First-principles data

compound, space group, system, method, remark, result, expt.
PtMoSe3Te, P3m1, -, rev-vdW-DF2, -, calculated band gap 0.00 eV, -
Sn3SiC4, P-43m, -, SCAN, -, calculated band gap 1.91 eV, -
Ni3N, P6322, -, DFT-PBEsol, -, average DOS within approximately ±0.2 eV of the Fermi level 0.599 states/eV per atom, -
SnPbTe2, R-3m, -, optB86b-vdW, doubtful: it includes the strain energy of another functional's geometry, ΔEf -0.36 eV per atom, -
WMoSe2Te2, P-6m2, -, PBE+D3(BJ), -, effective mass of electrons 0.70 m₀, -
LuYO3, P3m1, -, SevenNet-0 (machine-learned potential), -, ΔEf -3.58 eV per atom, -
beta-PbF2, -, (111)-plane biaxial strain: -3%, DFT-PBEsol, without LO-TO splitting, highest-frequency Γ mode without LO–TO splitting 264 cm-1, "unstrained PbF2 (Fm-3m): highest zone-centre phonon 257 cm⁻¹ (300 K, Raman scattering)"
TiRuNiAl, P4mm, -, LAK, -, average DOS within approximately ±0.2 eV of the Fermi level 0.307 states/eV per atom, -
LaB6, Pm-3m, -, DFT-PBE, -, ν (Hill average) 0.202; longitudinal sound velocity vl (polycrystalline) 8.582 km/s; S-wave velocity of the polycrystalline material 5.245 km/s; elastic Debye temperature θD 793.9 K, "Poisson's ratio 0.2, Debye temperature 396 K"
GaAl3As4, Pm, -, MACE-MPA-0+D3(BJ) (machine-learned potential), -, V/N 22.9 Å^3/atom, -
CoNi4Si10, R-3m, -, LAK, -, average DOS within approximately ±0.4 eV of the Fermi level 0.194 states/eV per atom, -
ZrTaF6, Fm-3m, -, DFT-r2SCAN, -, ΔEf -3.08 eV per atom, -
A-La2O3, -, [0001] axis strained uniaxially by -2%, DFT-PBE, -, total (electronic + ionic) dielectric constant 29.0, unstrained La2O3 (P-3m1): static permittivity 30 (approximate value)
Ti3C2Ge, P63/mmc, -, r2SCAN+D3(BJ), -, average DOS within approximately ±0.4 eV of the Fermi level 0.298 states/eV per atom, -
GaAl2N3, P3m1, -, DFT-r2SCAN, -, V/N 10.7 Å^3/atom, -
Al3B4N7, Cm, under 4 GPa, r2SCAN+rVV10, -, hole eff. mass (directional harmonic avg.) 1.152 m₀, -
GeSi3O8, Cmmm, (001)-plane biaxial strain: +0.5%, DFT-PBEsol, -, strain energy Es 0.491 meV per atom; average in-plane stress (tensile positive) 2.384 GPa, -
LiMg2Pt, Fm-3m, -, DFT-PBE, -, K0 72 GPa, -
PdSeO3, -, sheet, DFT-PBEsol, -, E_vac − E_CBM 4.15 eV, -
MgMnTe2, P3m1, constrained to the MgZnTe2 lattice, PET-OMat-S+D3(BJ) (machine-learned potential), -, lowest zone-center optical phonon frequency (negative if imaginary) 22.24 cm-1, -
AlCl3, -, "ultrathin sheet, biaxial in-plane strain ε = +3%", DFT-PBEsol, -, IP 7.92 eV, -
HfO2, Pca21, -, HSE06@PBE, -, calculated band gap 6.19 eV, HfO2 (amorphous): band gap 5.7 eV (electron energy loss spectroscopy)
NbW2MoS8, P-6m2, -, DFT-r2SCAN, doubtful, average DOS within approximately ±0.4 eV of the Fermi level 0.181 states/eV per atom, -
Zr3Cl4F2, -, "ultrathin sheet, +1.5% in-plane uniaxial strain perpendicular to the shortest lattice vector, other dimensions fixed", DFT-PBEsol, -, hole eff. mass (directional harmonic avg.) 0.513 m₀; strain energy Es 1.681 meV per atom; uniaxial stress (tension positive) 1.368 N/m, -